Benchmark for Yb2AlSi2 (P4/mbm)

Band gap: calculated: r²SCAN 0.00 eV | measured: 0 eV (a metal, no gap)
Volume: calculated: r²SCAN 19.95 Å³/atom | measured: 19.34 Å³/atom (diffraction)